Compound, Symmetry, System, Functional, Volume [A^3/atom], observed
PdTe2, #164, pressurized to 6 GPa, DFT (PBEsol), 22.9, "PdTe2 (P-3m1) at ambient pressure: volume = 23.90 Å³/atom (113 K, diffraction)"
Ge3Si7, #160, -, GFN1-xTB (tight binding), 22.6, -
Hf3TiB4, Cmmm, at 12 GPa, DFT (PBEsol), 12.5, -
ZrCl4, #13, (010) plane strained biaxially by +2.4%, PET-MAD-S 1.6+D3(BJ) (machine-learned potential), 28.3, unstrained ZrCl4 (P2/c): volume = 27.82 Å³/atom (diffraction)
monoclinic ZrO2, #14, [010] axis strained uniaxially by -0.75%, DFT (PBEsol), 11.6, unstrained ZrO2 (P21/c): volume = 11.72 Å³/atom (diffraction)
MnFe3B4, Pm, -, DFT (PBE), 8.1, -
Sc3AlN4, Cmmm, -, SevenNet-l3i5 (machine-learned potential), 10.9, -
VSr2TeO6, #166, -, PBE+U, 14.1, -